First-principles data

compound	symmetry	experiment	functional	volume [Å³/atom]
AlNaSe$_2$	Fdd2, no. 43	AlNaSe2 (C2/c): volume = 24.88 Å³/atom (diffraction)	r2SCAN+rVV10	24.9
BiYTe	P4/nmm, no. 129	-	rev-vdW-DF2	29.6
tetragonal Rb2LiTeI	P4/nmm, no. 129	-	DFT (r2SCAN)	39.8
InLu$_2$C	P6$_3$/mmc, no. 194	-	DFT-PBEsol	20.4
thorium silicate	P2$_1$/c, no. 14	volume = 12.38 Å³/atom (diffraction)	DFT (r2SCAN)	12.4
rubidium telluride	P6$_3$/mmc, no. 194	-	r2SCAN+rVV10	41.3
chalcopyrite ZnSnP2	I-42d	-	DFT (r2SCAN)	22.6
MoTe$_3$SeI	P-1, no. 2	-	rev-vdW-DF2	31.9